crystal, space group, system, functional, remark, result, expt.
HfMoCN, P3m1, -, r2SCAN, -, lattice parameter along the a axis 3.116 Å; length of lattice vector c 5.512 Å; density 10.77 g/cm³; nearest-neighbor distance averaged over all atoms 2.194 Å; minimum first-shell distance around N 2.208 Å; distance from nitrogen to the furthest atom in its first coordination sphere 2.352 Å, -
ordered GaP₀.₅As₀.₅, P3m1, -, LDA, -, m_e* 0.10 m_e, -
Sn2Se3S, Cm, -, SevenNet-l3i5+D3(BJ) (machine-learned potential), without LO-TO splitting, ω_max(Γ) 278 cm⁻¹, -
ordered HfGe₀.₅Si₀.₅O₄, I4̄, pressure: 6 GPa, PBE0@PBE, -, calculated band-gap energy 7.45 eV, -
beta-Sn3N4, P63/m, -, LDA, -, density 6.027 g/cm³; nearest-neighbor distance averaged over all atoms 2.016 Å; lattice parameter along the a axis 8.766 Å; length of lattice vector c 3.413 Å; mean Sn-site bond distance (CN = 4) 2.027 Å, "Sn3N4 (γ, spinel, Fd-3m): density 7.42 g/cm³"
TlSnF3, Pm-3m, at 4.5 GPa, PBE, -, cell volume per atom 19.2 Å3/atom, -
fluorite-type CoSi2, Fm-3m, +2% biaxial strain in the (001) plane, GFN1-xTB (tight binding), -, cell volume per atom 13.9 Å3/atom, unstrained CoSi2 (Fm-3m): volume 12.87 Å³/atom (diffraction)
B₂PN, -, "isolated sheet, uniaxial ε = -0.8% along the shortest lattice translation", GFN1-xTB (tight binding), -, hole effective mass (harmonic mean over directions) 0.336 m_e; energy difference ΔE with respect to the unstrained lattice 1.233 meV/atom; uniaxial stress (tension positive) -1.346 N/m, -
NaLaZr₂O₆, I4̄2m, -, HSE06@PBE, -, calculated minimum direct band gap 5.717 eV, -
bayerite H₃AlO₃, -, "(100) biaxial strain, ε_∥ = -3%, ε_⊥ = 0", PBE+D3(BJ), -, hole effective mass (harmonic mean over directions) 1.311 m_e; energy difference ΔE with respect to the unstrained lattice 10.84 meV/atom; average of the two in-plane principal stresses (tension taken as positive) -7.790 GPa, -
In4S5Se, C2, -, CHGNet 0.3.0+D3(BJ) (machine-learned potential), -, cell volume per atom 22.8 Å3/atom, -
CrMn₂GaN, P4/mmm, "biaxial ε_∥ = -2%, (001) plane", LDA, -, total magnetic moment per atom 0.36 μB per atom, -
Au₃Zn, Pm3̄m, lattice fixed to that of Au₃Cd, PET-OMat-S (machine-learned potential), -, frequency of the lowest Γ-point optical mode (negative values denote imaginary frequencies) 33.20 cm⁻¹, -
wurtzite GaAs, -, "biaxial ε_∥ = +1.5%, (0001) plane", RPBE, without LO-TO splitting, ω_max(Γ) 235 cm⁻¹, "GaAs (P63mc): highest zone-centre phonon 267 cm⁻¹ (nanostructure, Raman scattering at room temperature)"
ordered InSb₀.₅As₀.₅, P4̄m2, -, SevenNet-0 (machine-learned potential), -, Voigt–Reuss–Hill shear modulus 13.12 GPa; VRH Young's modulus 35.52 GPa; elastic stiffness coefficient c11 57.44 GPa; elastic stiffness coefficient c12 29.14 GPa; elastic stiffness coefficient c13 33.44 GPa; elastic stiffness coefficient c33 56.48 GPa, -
2H-AlN, -, "biaxial ε_∥ = +1%, (0001) plane", PBE, -, cell volume per atom 10.8 Å3/atom, unstrained AlN (P63mc): volume 10.43 Å³/atom (diffraction)
HfNbV₂O₈, C2/m, ferromagnetic (110) sheets with alternating magnetization, MS2, doubtful: it includes the strain energy of another functional's geometry, total energy referenced to the ferromagnetically initialised calculation 76.03 meV per V atom, -
α-CsPbBr₃, -, -, GW (G0W0 from PBE), -, calculated band-gap energy 2.58 eV, -
ordered NbAs₀.₅P₀.₅, P6̄m2, -, PBE, -, mean density of states in a window of roughly ±0.2 eV centred on E_F 0.223 states/eV per atom; avg. Fermi velocity v_F 3.110 10⁵ m/s, -
GeSi₂N₄, Imma, -, PBEsol, -, m_e* 0.32 m_e, -
LaYRu₄Sb₄, C2/m, "+1.5% strain along the [001] axis, no transverse cell relaxation", MACE-MPA-0 (machine-learned potential), -, energy difference ΔE with respect to the unstrained lattice 2.251 meV/atom; applied uniaxial stress (σ > 0 for tension) 2.199 GPa, -
ordered Ga₁.₅Al₀.₅O₃, R3, uniaxial strain ε = +0.75% along [0001], HSE06@PBE, -, calculated band-gap energy 5.03 eV, "Ga1.5Al0.5O3 (alloy, monoclinic beta, C2/m): band gap 5.15 eV (film, XPS energy loss onset)"
1T-HfS2, P-3m1, -, LDA, -, elastic stiffness coefficient c33 50.57 GPa; elastic stiffness coefficient c44 14.63 GPa, -
ordered Ge₀.₆₂₅Si₀.₃₇₅, P3m1, -, r2SCAN, -, calculated band-gap energy 0.45 eV, -
RbCuMnN₂, P4̄m2, -, PET-OMat-S (machine-learned potential), -, cell volume per atom 16.6 Å3/atom, -
GaB3N2P2, P3m1, -, PBEsol, -, cell volume per atom 10.1 Å3/atom, -
NiAs-type MoN, -, "(101̄0) biaxial strain, ε_∥ = +2.25%, ε_⊥ = 0", PBE, -, nearest-neighbor distance averaged over all atoms 2.210 Å; minimum first-shell distance around N 2.210 Å; distance from nitrogen to the furthest atom in its first coordination sphere 2.217 Å, -
ZrSeTe, -, isolated sheet, PET-MAD-S 1.6 (machine-learned potential), -, E_form -1.16 eV atom⁻¹, -
Nb₅Ti₃N₈, P2/m, uniaxial strain ε = -2% along [010], PBEsol, -, distance from niobium to the furthest atom in its first coordination sphere 2.213 Å; mean transverse strain ε_trans 0.640 %, -
PbSi₃, C2/m, -, BLYP, -, calculated band-gap energy 0.00 eV, -
ordered Cd₀.₂Mg₀.₈S₀.₂Se₀.₈, Imm2, -, PBEsol+D3, -, calculated band-gap energy 2.25 eV, -
MnCoPtNi, Pmmm, -, PET-OMat-S (machine-learned potential), -, Voigt–Reuss–Hill shear modulus 97.00 GPa; VRH Young's modulus 228.8 GPa, -